Computed values

formula, space group, system, observed, theory, result
PtNiCo₂Hf₄, #25, -, -, GGA-PBEsol, E_f -0.6 eV atom⁻¹
HfSiO4, Cmmm, +2.4% biaxial strain in the (010) plane, unstrained HfSiO4 (I41/amd): volume 10.73 Å³/atom (diffraction), GGA-PBEsol, volume 11 Å3/atom
HfPb₂S₄, #55, -, -, r²SCAN, θD from elastic constants 183.2 K
Ta₂SnKO₆, #225, -, -, MACE-MPA-0 (machine-learned potential), polycrystalline longitudinal elastic wave velocity vl 6.008 km s⁻¹; transverse acoustic velocity vT in polycrystalline form 3.214 km s⁻¹; θD from elastic constants 451.8 K